Benchmark for C3H10N2O2 (Pna21)

### Volume
| source | value | notes |
|---|---|---|
| r2SCAN+rVV10 | 8.44 Å³/atom | calculated |
| measured | 8.78 Å³/atom | 100 K, diffraction |